Calculated properties

Task: estimate the HSE06 result for the (100) surface of LaTl5S4 (C2/m) (16.6 Å film).
Answer: calculated minimum direct energy gap 1.800 eV

Q: What does LDA give for a (110) film of FeP4 (about 9 Å thick)?
A: The calculated minimum direct energy gap is 0.616 eV.

Q: What does HSE06 give for a sheet of In2HfSe3 (P21/m) (2 layers)?
A: The calculated minimum direct energy gap is 0.866 eV.

Task: estimate the GW (G0W0 from PBEsol) result for the (101) surface of NaAlH4 (I41/a) (9.0 Å film) (remark: doubtful).
Answer: calculated minimum direct energy gap 7.302 eV

In experiments on CdZn4S5 (alloy, F-43m), the band gap is 3.25 eV (film, 190 nm, optical absorption).
Q: What does HSE06 give for the orthorhombic CdZn4S5(100) surface (Imm2) (thickness t = 5.8 Å)?
A: The calculated minimum direct energy gap is 3.316 eV.

Q: What does MS0 give for Sb6STe8 (Cm)?
A: The calculated minimum direct energy gap is 0.331 eV.

Task: estimate the r2SCAN+rVV10 result for the K2PtCl6-type potassium hexachlorotitanate(111) surface (thickness t = 16.9 Å).
Answer: calculated minimum direct energy gap 2.425 eV

Experimentally, bulk Cu2GeSe3 (Imm2) has a band gap of 0.78 eV (direct).
Q: What does OFR2 give for the (110) surface of Cu2GeSe3 (Cmc21) (11.7 Å film)?
A: The calculated minimum direct energy gap is 0.552 eV.

Q: What does HSEsol give for monoclinic In3Al2P3Sb2 (Cm)?
A: The calculated minimum direct energy gap is 1.126 eV and the directional harmonic mean hole mass ⟨1/m_h*⟩⁻¹ is 0.288 m0.

Q: What does PBEsol give for the (001) surface of SrPb2F6 (Immm) (12.4 Å film)?
A: The calculated minimum direct energy gap is 4.660 eV.

Task: estimate the LAK result for the orthorhombic CdGaNO(110) surface (Pca21) (thickness t = 8.9 Å).
Answer: calculated minimum direct energy gap 1.155 eV

Task: estimate the r2SCAN+D3(BJ) result for an atomically thin sheet of triclinic HgTeCl (P-1) (3-layer-thick film).
Answer: calculated minimum direct energy gap 1.149 eV

Task: estimate the HSE06 result for the orthorhombic CuGa2AsSe2(110) surface (Cmc21) (thickness t = 11.9 Å).
Answer: calculated minimum direct energy gap 1.403 eV

In experiments on bulk ScNbO4 (monoclinic wolframite-type, P2/c), the band gap is 4.8 eV (powder, UV-vis diffuse reflectance).
Task: estimate the HSE06 result for the wolframite-type scandium niobate(110) surface (P2/c) (thickness t = 11.0 Å).
Answer: calculated minimum direct energy gap 4.485 eV

Q: What does GW (G0W0 from PBEsol) give for the (010) surface of In3GaPAs3 (Cm) (6.3 Å film)?
A: The calculated minimum direct energy gap is 1.673 eV.

Q: What does HSE06 give for the (100) surface of IrSiTe (P21/c) (11.5 Å film)?
A: The calculated minimum direct energy gap is 1.042 eV.

Q: What does HISS give for the trigonal InB2P2As(11-20) surface (P3m1) (thickness t = 5.2 Å)?
A: The calculated minimum direct energy gap is 0.937 eV.

Task: estimate the vdW-DF-cx result for the (110) surface plane of orthorhombic NaAlF4 (sodium tetrafluoroaluminate) (Cmcm) (thickness t = 7.1 Å).
Answer: calculated minimum direct energy gap 6.482 eV

Task: estimate the BEEF-vdW result for the (11-20) surface of YGaSe2 (R-3m) (10.1 Å film).
Answer: calculated minimum direct energy gap 1.016 eV

Q: What does PBEsol give for the (100) surface of Pb4GeTe5 (I4) (15.0 Å film)?
A: The calculated minimum direct energy gap is 0.858 eV.

Q: What does GAM give for a sheet of AgNCO (P21/m) (2 layers)?
A: The calculated minimum direct energy gap is 3.359 eV.

When bulk Ga5PAs4 (alloy, F-43m) is measured, the band gap is 1.62 eV (300 K).
Task: estimate the PBEsol result for the tetragonal Ga5PAs4(100) surface (I-4m2) (thickness t = 4.0 Å).
Answer: calculated minimum direct energy gap 1.488 eV

Q: What does PBEsol give for the tetragonal Ba2YO3F(100) surface (P4/nmm) (thickness t = 10.8 Å)?
A: The calculated minimum direct energy gap is 2.494 eV.

Q: What does HSE12 give for an atomically thin sheet of diindium pentatelluride(II) (3-layer-thick film)?
A: The calculated minimum direct energy gap is 1.681 eV.

Q: What does HSEsol give for the tetragonal CaLa2ThN4(100) surface (I4/mmm) (thickness t = 5.1 Å)?
A: The calculated minimum direct energy gap is 1.799 eV.

Q: What does HSE06 give for the monoclinic YCuSTe(100) surface (P21/c) (thickness t = 12.4 Å)?
A: The calculated minimum direct energy gap is 1.162 eV.

Q: What does LDA give for Mg2PbF6 (P-31m)?
A: The calculated minimum direct energy gap is 5.133 eV.

Task: estimate the HLE17 result for an atomically thin sheet of rhombohedral Pt3PdS8 (R-3m) (1 monolayer).
Answer: calculated minimum direct energy gap 1.500 eV

Experiment gives GaP (F-43m) a smallest direct gap of 2.9 eV.
Task: estimate the PBEsol+D3 result for rhombohedral GaP (gallium phosphide) (R-3m).
Answer: calculated minimum direct energy gap 1.202 eV

Task: estimate the HSE06 result for the monoclinic CsRb4F5(100) surface (C2/m) (thickness t = 17.4 Å).
Answer: calculated minimum direct energy gap 5.509 eV

Task: estimate the r2SCAN+D3(BJ) result for an atomically thin sheet of orthorhombic Mo2S3Se (Pmc21) (1 monolayer).
Answer: calculated minimum direct energy gap 1.735 eV

Task: estimate the PBEsol result for the (10-10) surface of SrCa2O3 (P-3m1) (9.0 Å film).
Answer: calculated minimum direct energy gap 0.665 eV